Formula & Space group & System & Method & Remark & Result & observed \\
\hline
CoPt & Imm2 & - & PBEsol & - & formation energy per atom -0.06 eV per atom & CoPt (P4/mmm): formation enthalpy -25 kJ/mol, or -0.13 eV/atom (thermochemical compilation) \\
CuSbPBr & P3m1 & - & MACE-MPA-0+D3(BJ) (machine-learned potential) & - & formation energy per atom -0.17 eV per atom & - \\
sulfur (S) & P3_121 & - & GW (G0W0@LDA) & - & calculated band gap 4.19 eV & S (Fddd): band gap 2.6 eV (300 K) \\
ThAl2 & P6/mmm & - & r²SCAN & - & formation energy per atom -0.51 eV per atom & formation enthalpy -140 kJ/mol (298 K, direct synthesis calorimetry) \\
Co3Cu & P4/mmm & - & PET-OMat-S (machine-learned potential) & without LO-TO splitting & highest Γ-point phonon frequency 260 cm⁻¹ & - \\
Sr2HfTiO6 & Amm2 & -1.6% biaxial strain in the (010) plane & PBEsol & - & conduction-band effective mass 1.51 mₑ & - \\
TaNbV2Ni2 & Amm2 & - & PBE & - & max. atomic spin moment ms 0.000 μ_B & - \\
InAl4PN6 & P3m1 & on the lattice of InAl4BN6 & LDA & - & DOS near EF (about ±0.4 eV) 0.102 states/eV per atom & - \\